DFT results

compound, space group, experiment, method, strongest Raman line [cm-1], strongest Raman line percent of area, strongest Raman line efficiency [×10⁻⁹ per cm per sr], total Raman efficiency [×10⁻⁹ per cm per sr], mean electronic permittivity
hexagonal antiperovskite Ba3NSb, "P63/mmc, No. 194", -, r2SCAN+rVV10 and r2SCAN, 57, 50, 2500, 5000, 9.00
GaIn7P8, "F-43m, No. 216", -, r2SCAN+rVV10 and r2SCAN, 305, 55, 1000, 1900, 9.66
Ce2N2Se, "P-3m1, No. 164", -, r2SCAN meta-GGA, 380, 70, 10000, 15000, 11.70
AsGa3O7, "R3m, No. 160", -, r2SCAN meta-GGA, 967, 26, 74, 280, 3.46
chalcopyrite As2BeGe, -, -, r2SCAN meta-GGA, 200, 28, 7300, 26000, 11.16
As4Be2GeSn, "I-4, No. 82", -, r2SCAN meta-GGA, 197, 23, 8300, 35000, 11.37
Al6B3H4Mg3NaO31Si6, "R3m, No. 160", -, r2SCAN meta-GGA, 3742, 18, 12, 67, 2.63
HfZrRh2Sb2, R3m, -, r2SCAN meta-GGA, 207, 35, 2200, 6300, 14.84
AlO4P, "P21, No. 4", "AlO4P (P3221): electronic permittivity 2.35 (along c, optical value quoted from Weber's handbook)", r2SCAN meta-GGA, 260, 28, 16, 57, 2.10
KLaSe4Si, "P21, No. 4", -, r2SCAN+rVV10 and r2SCAN, 231, 36, 790, 2200, 5.05
BaTb2PdO5, P4/mbm, -, r2SCAN meta-GGA, 700, 41, 290, 700, 5.12
KF·2H2O, "Pmc21, No. 26", -, r2SCAN+rVV10 and r2SCAN, 3530, 45, 41, 91, 1.91
Mg(IO3)2, P21, -, r2SCAN meta-GGA, 800, 13, 270, 2100, 3.45
Ag2F8Mg, "P21/c, No. 14", -, r2SCAN meta-GGA, 549, 57, 1400, 2500, 2.91
InO7SbY2, "Imma, No. 74", -, r2SCAN meta-GGA, 493, 27, 110, 400, 4.02
ScAlN2, Pmc21, -, r2SCAN meta-GGA, 581, 26, 120, 460, 5.37